Calculated properties

crystal	symmetry	case	theory	remark	result	measured
Cs2TaOCl5	I4mm	-	r2SCAN	-	theoretical widest band gap in the vicinity of the Fermi level 3.146 eV; theoretical gap between the highest occupied and lowest unoccupied levels 3.146 eV	-
wurtzite ZnS	P63mc	Zr substituting for Zn, 1 in 18	HSE06	-	theoretical widest band gap in the vicinity of the Fermi level 2.695 eV; theoretical gap between the highest occupied and lowest unoccupied levels 0.603 eV; cell spin magnetic moment 2 Bohr magnetons; largest local spin magnetic moment μ_spin 1.060 Bohr magnetons	undoped ZnS (2H, P63mc): band gap 3.91 eV (2 K, gap at Gamma)
AlTiTaO6	P42nm	-	TM	-	theoretical widest band gap in the vicinity of the Fermi level 2.109 eV; theoretical gap between the highest occupied and lowest unoccupied levels 2.109 eV	-
Na3VF6	P21/c	-	HSE06	doubtful	theoretical widest band gap in the vicinity of the Fermi level 3.714 eV	-
Mg2Sn3ZnO6	Pm	neutral V_Mg defect (site 2 of 2), 24-atom cell	LDA	doubtful	theoretical widest band gap in the vicinity of the Fermi level 0.770 eV	-
cubic BaZrO3	Pm-3m	Mg_Ba defect, 1 in 8	r2SCAN	-	theoretical widest band gap in the vicinity of the Fermi level 3.945 eV; theoretical gap between the highest occupied and lowest unoccupied levels 3.945 eV	undoped BaZrO3 (Pm-3m): band gap 5.02 eV (powder, diffuse reflectance)
K2RuO2F4	C2/m	-	HSE06	-	theoretical widest band gap in the vicinity of the Fermi level 3.126 eV; theoretical gap between the highest occupied and lowest unoccupied levels 3.126 eV	-
Al6As5Sb	P-4m2	-	HSE06	-	theoretical widest band gap in the vicinity of the Fermi level 1.725 eV; theoretical gap between the highest occupied and lowest unoccupied levels 1.725 eV	-
In2Ge2O7	Fd-3m	Br substituting for O (4-fold site), 1 in 28	PBEsol	-	theoretical widest band gap in the vicinity of the Fermi level 0.861 eV; theoretical gap between the highest occupied and lowest unoccupied levels 0.000 eV	undoped In2Ge2O7 (C2/m): band gap 4.43 eV
ordered Ba0.25Sr0.75S	Cmmm	neutral Ba_Sr defect (site 2 of 2), 48-atom cell	PBEsol+D3	-	theoretical widest band gap in the vicinity of the Fermi level 2.202 eV; theoretical gap between the highest occupied and lowest unoccupied levels 2.202 eV	-
TiI2O7	Cmc21	-	r²SCAN50	-	theoretical widest band gap in the vicinity of the Fermi level 6.992 eV; theoretical gap between the highest occupied and lowest unoccupied levels 6.992 eV	-
wurtzite-stannite Cu2ZnGeS4	Pmn21	W_Ge defect, 1 in 4	HSE12s	-	theoretical widest band gap in the vicinity of the Fermi level 1.559 eV; theoretical gap between the highest occupied and lowest unoccupied levels 1.559 eV; cell spin magnetic moment 2 Bohr magnetons; largest local spin magnetic moment μ_spin 1.200 Bohr magnetons	undoped Cu2ZnGeS4 (wurtz-stannite, Pmn21): band gap 2.25 eV (direct)
MgCd2S2Te	P3m1	-	TASK	-	theoretical widest band gap in the vicinity of the Fermi level 1.567 eV; theoretical gap between the highest occupied and lowest unoccupied levels 1.567 eV	-
2H-CuAlO2	P63/mmc	Na substituting for Cu, 5.56% Na	PBEsol+U	-	theoretical widest band gap in the vicinity of the Fermi level 2.333 eV; theoretical gap between the highest occupied and lowest unoccupied levels 2.333 eV	-
Ga4AlN5	Imm2	B substituting for Ga (site 2 of 2), 25% B	HSE06	-	theoretical widest band gap in the vicinity of the Fermi level 4.008 eV; theoretical gap between the highest occupied and lowest unoccupied levels 4.008 eV	Al0.2Ga0.8N (alloy, wurtzite, P63mc): band gap 3.88 eV (film, 295 K, optical transmission)
Sb2Se2Te	R3m	S_Se defect (6-fold site), 1 in 14	DD-RSH-CAM	-	theoretical widest band gap in the vicinity of the Fermi level 0.597 eV; theoretical gap between the highest occupied and lowest unoccupied levels 0.597 eV	-
ordered CdSe0.625Te0.375	P3m1	neutral V_Se defect (site 5 of 5), 48-atom cell	DD-r²SCANH	-	theoretical widest band gap in the vicinity of the Fermi level 1.349 eV; theoretical gap between the highest occupied and lowest unoccupied levels 1.349 eV	-
Ge8S3Se5	P1	-	HSE06	-	theoretical widest band gap in the vicinity of the Fermi level 1.534 eV; theoretical gap between the highest occupied and lowest unoccupied levels 1.534 eV	-
Sc2TiO5	Cmc21	-	DD-RSH-CAM	-	theoretical widest band gap in the vicinity of the Fermi level 6.622 eV; theoretical gap between the highest occupied and lowest unoccupied levels 6.622 eV	-
LiBaBO3	P21/c	Pb substituting for Li, 1 in 4	HSE06	-	theoretical widest band gap in the vicinity of the Fermi level 2.682 eV; theoretical gap between the highest occupied and lowest unoccupied levels 1.554 eV; cell spin magnetic moment 1 Bohr magnetons; largest local spin magnetic moment μ_spin 0.144 Bohr magnetons	-
AsS2	P21	Co_S defect (site 3 of 8), 1 in 16	DD-PBE0	-	theoretical widest band gap in the vicinity of the Fermi level 1.479 eV; theoretical gap between the highest occupied and lowest unoccupied levels 1.479 eV; cell spin magnetic moment 1 Bohr magnetons; largest local spin magnetic moment μ_spin 1.335 Bohr magnetons	-
Ba3HfSn2O9	P-3m1	-	HISS	-	theoretical widest band gap in the vicinity of the Fermi level 5.710 eV; theoretical gap between the highest occupied and lowest unoccupied levels 5.710 eV	-
Ag2Bi2O2SSe	P4mm	Sb substituting for Bi (site 2 of 2), 1 in 8	r²SCAN+D3(BJ)	-	theoretical widest band gap in the vicinity of the Fermi level 0.774 eV; theoretical gap between the highest occupied and lowest unoccupied levels 0.774 eV	-
BeZnS2	P-4m2	P_S defect, 1 in 16	GW (G0W0@HSE06)	-	theoretical widest band gap in the vicinity of the Fermi level 2.282 eV; theoretical gap between the highest occupied and lowest unoccupied levels 1.380 eV	-
Ag2HgBr2I2	C2	Zn_Ag defect (site 1 of 2), 1 in 10	HSE06	-	theoretical widest band gap in the vicinity of the Fermi level 2.035 eV; theoretical gap between the highest occupied and lowest unoccupied levels 0.000 eV	-
SrCa2Te3	P-3m1	-	DSH	-	theoretical widest band gap in the vicinity of the Fermi level 2.838 eV; theoretical gap between the highest occupied and lowest unoccupied levels 2.838 eV	-
FePO4	C2221	-	DD-RSH-CAM	not the ground state	theoretical widest band gap in the vicinity of the Fermi level 7.759 eV; theoretical gap between the highest occupied and lowest unoccupied levels 7.759 eV; largest local spin magnetic moment μ_spin 4.316 Bohr magnetons	FePO4 (Pnma): ordered moment 4.15 μB (for Fe, at 2 K, by neutron diffraction, on a powder)
MgSn2ZnO4	Pm	-	r²SCAN+D3(BJ)	-	theoretical widest band gap in the vicinity of the Fermi level 1.884 eV; theoretical gap between the highest occupied and lowest unoccupied levels 1.884 eV	-
TiS3	P21/m	Au_Ti defect, 1 in 8	HSE06	-	theoretical widest band gap in the vicinity of the Fermi level 0.638 eV; theoretical gap between the highest occupied and lowest unoccupied levels 0.467 eV; cell spin magnetic moment 1 Bohr magnetons; largest local spin magnetic moment μ_spin 0.265 Bohr magnetons	undoped TiS3 (P21/m): band gap 1.3 eV
Ni2Mo3O8	P63mc	Ga substituting for Ni (4-fold site), 1 in 4	HSE06	-	theoretical widest band gap in the vicinity of the Fermi level 1.776 eV; theoretical gap between the highest occupied and lowest unoccupied levels 0.543 eV; largest local spin magnetic moment μ_spin 1.759 Bohr magnetons	undoped Ni2Mo3O8 (polar hexagonal A2Mo3O8 (kamiokite type), P63mc): band gap 1.7 eV (single crystal, optical transmittance)
BaH2O7Cl2	C2/c	-	GW (G0W0@r²SCAN)	-	theoretical widest band gap in the vicinity of the Fermi level 9.031 eV; theoretical gap between the highest occupied and lowest unoccupied levels 9.031 eV	-
Mg3Pb4S3Se4	Cm	Sb_Se defect (site 4 of 4), 1 in 12	HSE06	-	theoretical widest band gap in the vicinity of the Fermi level 0.497 eV; theoretical gap between the highest occupied and lowest unoccupied levels 0.000 eV	-